Computed values

| formula | space group | case | observed | functional | remark | electron effective mass [m0] |
|---|---|---|---|---|---|---|
| ZnCdSeTe | Pmm2 | +1% uniaxial deformation along [010] | - | GLLB-SC | - | 0.10 |
| ordered Sn₀.₅Ge₀.₅Te | - | free-standing 2D crystal, +2% in-plane biaxial strain | - | PBEsol | - | 0.11 |
| CaZn3O4 | I-42m | +1% uniaxial strain along [100], other dimensions held | - | PBEsol | - | 0.26 |
| PbI2 | - | sheet | - | r²SCAN | - | 0.29 |
| calcium plumbate | Pbam | - | - | r2SCAN+D3(BJ) | - | 0.39 |
| NbFeP | F-43m | - | - | WC | - | 0.28 |
| InGaAlP₃ | P3m1 | strained +1.2% in shear between [11̄00] and [0001] | - | PBE | - | 0.11 |
| Sn₂PF | Pmn2₁ | - | - | rev-vdW-DF2 | - | 0.21 |
| BiIn₂GaSe₆ | R3 | strained +5.4% in shear between [112̄0] and [0001] | - | PBE | - | 0.24 |
| HfZrSi2O8 | Pm | on the lattice of HfZrTi2O8 | - | SCAN | - | 1.29 |
| β-tridymite SiO2 | P63/mmc | -1.2% uniaxial strain along [11-20] | SiO2 (amorphous): electron mass = 0.5 m_e (film, tunnelling effective mass, thermally grown thin oxide, Fowler-Nordheim tunnelling) | r²SCAN | - | 0.61 |
| NiZnTi2O6 | R3 | -3% uniaxial strain along [1-100] | - | WC | doubtful | 2.52 |
| barium titanate | C222₁ | +1.5% uniaxial deformation along [001] | unstrained BaTiO3 (phase not stated): electron mass = 10 m_e (smallest effective mass, slightly oxygen-deficient) | WC | - | 0.87 |
| Mg₂CdZn₂O₅ | Imm2 | - | - | r²SCAN | - | 0.28 |
| Sn₂Ge₂SSe₃ | Pm | - | - | vdW-DF-cx | - | 0.35 |
| tungsten trioxide | Cmcm | - | WO3 (P21/c): electron mass = 0.9 m_e (298 K, approximate value) | LDA | doubtful | 0.26 |
| ordered LiCl₀.₈Br₀.₂ | I4/mmm | under 4 GPa pressure | - | PBEsol | - | 0.43 |
| monoclinic sodium azide | - | under 1.5 GPa pressure | - | PBEsol | - | 1.02 |
| MgCd2ZnO4 | Pm | - | - | PBEsol | - | 0.14 |
| ordered Mg₀.₂₅Cd₀.₇₅Se | Amm2 | -1.5% uniaxial deformation along [100] | - | r²SCAN | - | 0.13 |
| zirconium disulfide | P3̄m1 | -1% (0001) biaxial strain | - | PBE+D3(BJ) | - | 0.51 |
| ordered Ga₀.₅Al₀.₅Sb | Pmc2₁ | - | - | r2SCAN+D3(BJ) | - | 0.15 |
| ordered In₀.₅Ga₀.₅P | Pmn2₁ | -2% uniaxial deformation along [100] | In0.5Ga0.5P (alloy, F-43m): electron mass = 0.092 m_e (film, optically detected cyclotron resonance) | PBEsol | - | 0.08 |
| orthorhombic La₂TiO₅ | - | -2% (001) biaxial strain | - | r²SCAN | - | 2.14 |